## GaAlO3 [Cm], +3% uniaxial strain along [001]
MACE-MPA-0 (machine-learned potential) results
energy relative to the unstrained cell: 6.737 meV/atom
uniaxial stress, positive in tension: 6.942 GPa

## ZrGe2SiO8 [C2]
GGA-PBE results
mean distance from the Zr site to its 4 nearest neighbours: 1.966 Å

## barium disilicide [P-3m1], on the lattice of CaSi2
PBE+SOC results
remark: doubtful
mean Fermi velocity: 5.728 10⁵ m/s

## ordered Ge0.25Sn0.75O2 [P-4m2]
PET-OMat-S (machine-learned potential) results
volume: 13.4 Å³/atom

## C15 ZrZn2
r2SCAN meta-GGA results
density of states within about 0.2 eV of the Fermi level: 1.243 states/eV per atom
shear modulus (Hill average): 61.33 GPa
Young's modulus (Hill average): 155.8 GPa
elastic constant C11: 193.6 GPa
elastic constant C12: 72.92 GPa
elastic constant C44: 62.00 GPa

## Au4Li [R-3m]
GGA-PBE results
density of states within about 0.2 eV of the Fermi level: 0.282 states/eV per atom

## Ge2Sb2Se5 [P-3m1]
DFT-LDA results
volume: 23.6 Å³/atom

## NiPt3Si4 [I4mm]
MACE-MPA-0 (machine-learned potential) results
remark: without LO-TO splitting
top optical phonon: 372 cm-1

## ZrHfSi2 [Pmmm]
revPBE results
density of states within about 0.2 eV of the Fermi level: 0.471 states/eV per atom

## CuSn3O4 [P4mm], +2% biaxial strain in the (001) plane
r2SCAN+rVV10 results
strain normal to the (001) plane: -2.119 %

## rock-salt lithium chloride [Fm-3m], +1% biaxial strain in the (111) plane
GGA-PBEsol results
computed smallest direct gap: 6.222 eV
measured: unstrained LiCl (NaCl structure, Fm-3m): band gap = 9.4 eV

## ScTaO4 [Pc]
TPSS results
remark: doubtful
hole mass (harmonic mean over directions): 3.574 m_e

## HfSnO4 [Cmmm]
HSE06@PBE results
computed smallest direct gap: 3.909 eV

## ordered Ba0.5Sr0.5TiO3 [Pm]
HSEsol results
computed smallest direct gap: 4.017 eV
measured: Ba0.5Sr0.5TiO3 (alloy, Pm-3m): smallest direct gap = 3.96 eV (film, optical transmittance)

## ordered Ba0.5Sr0.5Hf0.5Ti0.5O3 [P4/nmm]
HSE06 hybrid DFT results
remark: doubtful: it includes the strain energy of another functional's geometry
energy relative to the F-43m order: 11.50 meV/atom

## CuInSe2 [P-4m2], at 2 GPa
HSEsol results
computed band gap: 0.67 eV
measured: CuInSe2 (chalcopyrite, I-42d) at ambient pressure: band gap = 1.01 eV (300 K)

## Ti3Pd3GeSi2 [P-62m], -3.6% biaxial strain in the (0001) plane
GGA-PBEsol results
volume: 14.4 Å³/atom

## Cd2Hg5S7 [R3m]
PET-MAD-S 1.6 (machine-learned potential) results
volume: 25.9 Å³/atom

## Er6Ni2Sn [Immm]
GGA-PBE results
energy of formation: -0.43 eV/atom

## ordered Hf0.5Zr0.5O2 [P-4m2]
WC results
remark: doubtful
hole mass (harmonic mean over directions): 1.650 m_e

## Cd2AsI [P-6m2], at 0.5 GPa
r2SCAN meta-GGA results
density of states within about 0.2 eV of the Fermi level: 0.183 states/eV per atom
mean Fermi velocity: 4.730 10⁵ m/s

## LaNaTi2O6 [P4/mmm]
HSE03 results
computed smallest direct gap: 3.421 eV

## gallium antimonide
optB88-vdW results
remark: without LO-TO splitting
top optical phonon: 215 cm-1
measured: highest zone-centre phonon = 226 cm⁻¹ (by Raman scattering, on a bulk sample)

## silicon [C2/m]
PET-OMat-S (machine-learned potential) results
lowest optical phonon at the zone centre (negative if imaginary): 105.4 cm⁻¹

## Eu2Rh5B4 [Fmmm]
PBE+U results
net moment: 1.25 μB/atom

## Ta5V3N8 [Fmm2], +3.38% shear strain between [001] and [100]
r2SCAN meta-GGA results
density of states within about 0.4 eV of the Fermi level: 0.096 states/eV per atom
energy relative to the unstrained cell: 8.539 meV/atom
shear stress: 8.037 GPa

## Ga4Te3Se [P3m1]
r2SCAN+D3(BJ) results
computed smallest direct gap: 0.727 eV

## rhombohedral potassium niobate [R3m]
DFT-LDA results
volume: 12.5 Å³/atom
measured: KNbO3 (P4mm): volume = 12.98 Å³/atom (diffraction)

## SnSiGe2O8 [P-1]
HSE06@PBE results
computed smallest direct gap: 3.251 eV

## TiSn3S8 [R-3m], +2.25% biaxial strain in the (0001) plane
SevenNet-l3i5 (machine-learned potential) results
volume: 24.3 Å³/atom

## silver diphosphide [P21/c], +3% shear strain between [001] and [010]
GGA-PBE results
computed band gap: 0.58 eV

## Cs2PbSnICl5 [Pmmm]
HSE06 hybrid DFT results
computed band gap: 1.95 eV